First-principles data

AlLi₂Zn₃ (space group P6₃/mmc, No. 194) was studied in r2SCAN, where its average volume per atom equals 15.8 Å³ per atom. Within r²SCAN+rVV10, Li3LaBi2 (space group P-3m1) is found to have an average volume per atom of 24.2 Å³ per atom. Experimentally, it has a volume of 24.06 Å³/atom (200 K, diffraction). Within r²SCAN+rVV10, t-Na₃PS₄ is found to have an average volume per atom of 20.8 Å³ per atom. When it is measured, the volume is 21.44 Å³/atom (300 K, diffraction). Within r2SCAN, BrCs₄N₉ (space group P4₂/mmc, No. 131) is found to have an average volume per atom of 24.3 Å³ per atom. Within rev-vdW-DF2, BPS₄ (space group I222, No. 23) is found to have an average volume per atom of 21.5 Å³ per atom. When it is measured, the volume is 22.15 Å³/atom (diffraction). BeCuLiSi (space group F4̄3m, No. 216) was studied in r2SCAN, where its average volume per atom equals 11.1 Å³ per atom. Within HSE06, HgI₄Na₂ (space group P4̄m2, No. 115) is found to have an average volume per atom of 40.2 Å³ per atom. LiO₂Pt (space group C2/m, No. 12) was studied in r2SCAN, where its average volume per atom equals 10.6 Å³ per atom. Within r2SCAN, Bi₇Na₈PdSb₂ (space group P4/mmm, No. 123) is found to have an average volume per atom of 27.1 Å³ per atom. ClTeY (space group Pmmn, No. 59) was studied in r2SCAN, where its average volume per atom equals 34.5 Å³ per atom. Within r2SCAN, Al₉Ir₃Y₂ (space group Cmcm, No. 63) is found to have an average volume per atom of 16.5 Å³ per atom. AlIn₅Sr₂ (space group P4/mmm, No. 123) was studied in PBEsol, where its average volume per atom equals 26.1 Å³ per atom. Within r2SCAN, Al₃Au₂Ga (space group P4̄m2, No. 115) is found to have an average volume per atom of 18.1 Å³ per atom. Within r2SCAN, Hf₆SbTe (space group C2, No. 5) is found to have an average volume per atom of 22.1 Å³ per atom. inverse perovskite InNTb₃ was studied in r2SCAN, where its average volume per atom equals 22.4 Å³ per atom. When it is measured, the volume is 22.29 Å³/atom (diffraction). Within PBEsol, CaHg₄La (space group P6/mmm, No. 191) is found to have an average volume per atom of 25.0 Å³ per atom. Within r2SCAN, durangite (AlAsFNaO₄) is found to have an average volume per atom of 11.1 Å³ per atom. In experiments on AlAsFNaO4 (C2/c), the volume is 10.93 Å³/atom (diffraction). AuCsI₂ (space group Pnma, No. 62) was studied in r²SCAN+rVV10, where its average volume per atom equals 43.2 Å³ per atom. Within HSE06, InGaN2 (space group P3m1) is found to have an average volume per atom of 13.4 Å³ per atom. Within r2SCAN, HfOTi (space group P3m1, No. 156) is found to have an average volume per atom of 13.8 Å³ per atom. Mg7H12F2 (space group P2/m) was studied in HSE06, where its average volume per atom equals 10.2 Å³ per atom. As₃ClO₁₂Sr₅ apatite was studied in r2SCAN, where its average volume per atom equals 15.7 Å³ per atom. Experimentally, it has a volume of 15.61 Å³/atom (298 K, diffraction). LuPd₂ (space group I4/mmm, No. 139) was studied in r2SCAN, where its average volume per atom equals 18.1 Å³ per atom. KWO₃(OH)·H₂O (space group P2₁, No. 4) was studied in r²SCAN+rVV10, where its average volume per atom equals 10.8 Å³ per atom. BNa₃P₂ (space group R3̄c, No. 167) was studied in r²SCAN+rVV10, where its average volume per atom equals 22.2 Å³ per atom. As measured, BNa3P2 (P21/c) has a volume of 23.12 Å³/atom (diffraction). HfPtSi (space group F4̄3m, No. 216) was studied in r2SCAN, where its average volume per atom equals 18.6 Å³ per atom. In experiments on HfPtSi (Pnma), the volume is 15.91 Å³/atom (diffraction). Within r2SCAN, LaNaO₈W₂ (space group I4̄, No. 82) is found to have an average volume per atom of 13.9 Å³ per atom. AuScSi (space group P6̄m2, No. 187) was studied in r2SCAN, where its average volume per atom equals 17.7 Å³ per atom. Experimentally, it has a volume of 17.42 Å³/atom (diffraction). Bi₄K₅ (space group C2/m, No. 12) was studied in r²SCAN+rVV10, where its average volume per atom equals 41.4 Å³ per atom. InLiNiTi (space group F4̄3m, No. 216) was studied in r2SCAN, where its average volume per atom equals 14.3 Å³ per atom. Within r²SCAN+rVV10, CsInSb (space group P4/nmm, No. 129) is found to have an average volume per atom of 39.6 Å³ per atom. Within r²SCAN+rVV10, BrCl₂GeK (space group P2₁/m, No. 11) is found to have an average volume per atom of 28.8 Å³ per atom.